Simulation summary

compound	space group	system	functional	remark	result	expt.
hexagonal IrCu	P-6m2	-	DFT (r2SCAN)	-	DOS near E_F (about ±0.2 eV) 1.159 states/eV per atom; mean Fermi velocity ⟨v_F⟩ 3.088 10⁵ m/s; shear modulus (VRH average) 91.65 GPa; VRH Young's modulus 245.8 GPa; C11 451.5 GPa; C12 220.4 GPa	-
CsCl-type CsBr	Pm-3m	under 4 GPa	DFT (PBE)	-	effective mass of electrons 0.50 m_0	-
trigonal HfTaCN	P3m1	-	DFT (PBEsol)	-	mean atomic volume 11.2 Å3/atom	-
B3 AlP	-	-	PBEsol on HSE06 bands + SOC	-	isotropically averaged electron mobility μ_e at 300 K 518.4 cm² V⁻¹ s⁻¹; 300 K hole mobility μ_p, avg. over crystal directions 97.10 cm² V⁻¹ s⁻¹	electron mobility = 80 cm²/(V s) (zincblende, 300 K, high-purity)
tetragonal LaCuSb2	P4/nmm	-	DFT (PBEsol)	-	frequency of the lowest Γ-point optical mode (negative values denote imaginary frequencies) 39.83 1/cm	-
InAl2P2As	I-4m2	-	DFT (PBEsol)	without LO-TO splitting	ω_max(Γ) 418 1/cm	-
B2 SrCd	-	-	RPBE	-	mean atomic volume 33.1 Å3/atom	volume = 32.07 Å³/atom (diffraction)
tetragonal Sc2BC2	I4/mmm	-	DFT-LDA	-	mean atomic volume 11.3 Å3/atom	-
trigonal GaBP2	P3m1	-	DFT (PBEsol)	doubtful: the gap is so narrow that the bands may be inverted	effective mass of electrons 0.31 m_0	-
tetragonal InAl2PAs2	I-4m2	-	DFT (PBEsol)	doubtful	ε(0) 12.9	-
hexagonal SiSn	P63mc	ε_biax = +1.5% in the (0001) plane	DFT (PBEsol)	without LO-TO splitting	ω_max(Γ) 333 1/cm	-
ScYGaN3	P3m1	on the lattice of ScInGaN3	DFT (PBEsol)	-	average nearest-neighbor distance 2.199 Å; average Y-site bond length (6 nearest neighbors) 2.313 Å	-
tetragonal GaBAs2	P-4m2	-	HSE06@PBE	-	theoretical E_g^dir 0.981 eV	-
CaWO4	I41/a	-	DFT (PBE)	-	enthalpy of formation -2.64 eV per atom	formation enthalpy = -1645.2 kJ/mol (single crystal, 298 K)
trigonal AgAu3	P-3m1	-	SevenNet-0 (machine-learned potential)	-	mean atomic volume 18.1 Å3/atom	-
tetragonal TiSiC2	P-4m2	ε_biax = -0.8% in the (110) plane	DFT-LDA	-	theoretical energy band gap 0.29 eV	-